DFT results

1. ordered Hf$_{0.5}$Ti$_{0.5}$GeSi [C2], (100) facet, slab thickness = 8.7 Å: DFT-PBEsol mean nearest-neighbour (NN) spacing 2.567 angstrom, slab thickness d between the centres of the outermost atoms 6.714 angstrom, shortest nearest-neighbor distance 2.426 angstrom
2. wurtzite GaP [P63mc], (11-20) surface, 5.7 Å film: rSCAN (remark: doubtful: it includes the strain energy of another functional's geometry) surface energy γ 0.85 J m⁻²; vs expt.: GaP (F-43m): surface energy = 1.5 J/m² (single crystal, (110) face, indentation bend fracture)
3. alpha-CsCl: PET-OMat-S (machine-learned potential) volume per atom 37.3 Å^3/atom; vs expt.: volume = 35.04 Å³/atom (diffraction)
4. Ge [P63/mmc]: SCAN mean density of states in a window of roughly ±0.2 eV centred on E$_{F}$ 0.412 states/eV per atom, average Fermi velocity 13.31 10⁵ m/s